First-principles data

Task: estimate the PET-OMat-S (machine-learned potential) result for Te in P3121 (+1% uniaxial strain along [0001]) (remark: without LO-TO splitting).
Answer: highest zone-center phonon 134 cm⁻¹
In experiments on unstrained Te (P3221), the highest zone-centre phonon is 142 cm⁻¹ (Raman).

Task: estimate the PBEsol result for ordered AgIn0.5Ga0.5F3 in C2/m, No. 12 (in the unit cell of Ag2AuGaF6) (remark: without LO-TO splitting).
Answer: highest zone-center phonon 516 cm⁻¹

Task: estimate the HSE06 result for Sr2N2Cl in C2/c, No. 15 (remark: without LO-TO splitting).
Answer: highest zone-center phonon 1316 cm⁻¹

Q: What does BEEF-vdW give for ordered In0.6Al0.4As0.2Sb0.8 in R3m, No. 160 (at 4.5 GPa) (remark: without LO-TO splitting)?
A: The highest zone-center phonon is 363 cm⁻¹.

Task: estimate the HSE06 result for Pd2HfSr in P4/mmm, No. 123 (remark: without LO-TO splitting).
Answer: highest zone-center phonon 161 cm⁻¹

Task: estimate the PBEsol result for Tl3NaBr4 in Cmmm, No. 65 (uniaxially strained by +3% along [010], zero transverse strain) (remark: without LO-TO splitting).
Answer: highest zone-center phonon 115 cm⁻¹

Task: estimate the HSE06 result for AgCs3Te in P63/m, No. 176 (ε_[0001] = -1.5%, uniaxial) (remark: without LO-TO splitting).
Answer: highest zone-center phonon 145 cm⁻¹

Q: What does PET-OMat-S (machine-learned potential) give for LiNiRhSc in F-43m, No. 216 (remark: without LO-TO splitting)?
A: The highest zone-center phonon is 405 cm⁻¹.

Q: What does r2SCAN give for tetragonal HfO2 (at 2.5 GPa) (remark: without LO-TO splitting)?
A: The highest zone-center phonon is 695 cm⁻¹.
When HfO2 (monoclinic, P21/c) at ambient pressure is measured, the highest zone-centre phonon is 774 cm⁻¹ (highest Raman-active mode, Raman spectroscopy).

Task: estimate the PET-MAD-S 1.6 (machine-learned potential) result for AlRuNb6C4 in P-6m2, No. 187 (remark: without LO-TO splitting).
Answer: highest zone-center phonon 590 cm⁻¹

Q: What does PET-OMat-S (machine-learned potential) give for Ba2Sr2Zn in P4/mmm (remark: without LO-TO splitting)?
A: The highest zone-center phonon is 139 cm⁻¹.

Q: What does PBEsol give for Lu2O2Se in P-3m1 (remark: without LO-TO splitting)?
A: The highest zone-center phonon is 474 cm⁻¹.

Q: What does EAM (force field) give for L12 TiAl3 in Pm-3m (+1% biaxial strain in the (001) plane, other dimensions held) (remark: without LO-TO splitting)?
A: The highest zone-center phonon is 375 cm⁻¹.

Task: estimate the SOGGA result for LaYAuZn in F-43m (remark: without LO-TO splitting).
Answer: highest zone-center phonon 134 cm⁻¹

Q: What does SevenNet-0 (machine-learned potential) give for VInO4 in F-43m, No. 216 (in the unit cell of InTaO4) (remark: without LO-TO splitting)?
A: The highest zone-center phonon is 839 cm⁻¹.
When unstrained VInO4 (Cmcm) is measured, the highest zone-centre phonon is 918 cm⁻¹ (Raman).

Q: What does HSE06+D3(BJ) give for TiNBr in R-3m, No. 166 (uniaxially strained by -3% along [11-20], zero transverse strain) (remark: without LO-TO splitting)?
A: The highest zone-center phonon is 663 cm⁻¹.

Task: estimate the HSE06 result for PbAu3Sr2 in R-3m, No. 166 (in the unit cell of Sr2Au3Ge) (remark: without LO-TO splitting).
Answer: highest zone-center phonon 172 cm⁻¹

Task: estimate the PBEsol result for Re3Si4 in I4/mmm (on the lattice of Mn3Si4) (remark: without LO-TO splitting).
Answer: highest zone-center phonon 554 cm⁻¹

Task: estimate the r2SCAN result for Sr2TlTaO6 in Fm-3m (remark: without LO-TO splitting).
Answer: highest zone-center phonon 860 cm⁻¹

Q: What does r2SCAN give for Rh4AgLi in Pmmm (+2.4% shear strain between [010] and [001]) (remark: without LO-TO splitting)?
A: The highest zone-center phonon is 527 cm⁻¹.

Task: estimate the r2SCAN result for AgCo2Ru in P3m1, No. 156 (at 6 GPa) (remark: without LO-TO splitting).
Answer: highest zone-center phonon 317 cm⁻¹

Task: estimate the PBEsol result for ordered Cd0.6Hg0.4Se in R3m, No. 160 (remark: without LO-TO splitting).
Answer: highest zone-center phonon 188 cm⁻¹

Q: What does PBEsol give for BaSrPtBr in P21/m (on the lattice of BaSrPtI) (remark: without LO-TO splitting)?
A: The highest zone-center phonon is 127 cm⁻¹.

Task: estimate the PBEsol result for InSiP in R3m, No. 160 (remark: without LO-TO splitting).
Answer: highest zone-center phonon 461 cm⁻¹

Q: What does r2SCAN give for Ga2CS in I-42d, No. 122 (-1.2% (100) biaxial strain) (remark: without LO-TO splitting)?
A: The highest zone-center phonon is 713 cm⁻¹.

Task: estimate the MACE-MPA-0 (machine-learned potential) result for Ga3ZnLa in I-4m2, No. 119 (remark: without LO-TO splitting).
Answer: highest zone-center phonon 225 cm⁻¹

Q: What does PBEsol give for BiInCd2O6 in R3, No. 146 (remark: without LO-TO splitting)?
A: The highest zone-center phonon is 593 cm⁻¹.

Task: estimate the rVV10 result for Bi2SSe2 in C2/m, No. 12 (remark: without LO-TO splitting).
Answer: highest zone-center phonon 231 cm⁻¹

Q: What does PBEsol give for AlZrHf in P63/mmc, No. 194 (remark: without LO-TO splitting)?
A: The highest zone-center phonon is 301 cm⁻¹.

Q: What does PET-MAD-S 1.6 (machine-learned potential) give for Zn3Li2 in P-3m1, No. 164 (remark: without LO-TO splitting)?
A: The highest zone-center phonon is 431 cm⁻¹.

Task: estimate the PET-MAD-S 1.6 (machine-learned potential) result for Cs2AgF3 in Immm (remark: without LO-TO splitting).
Answer: highest zone-center phonon 230 cm⁻¹

Task: estimate the MACE-MPA-0 (machine-learned potential) result for Ge6S2Se3Te in P2/m, No. 10 (remark: without LO-TO splitting).
Answer: highest zone-center phonon 211 cm⁻¹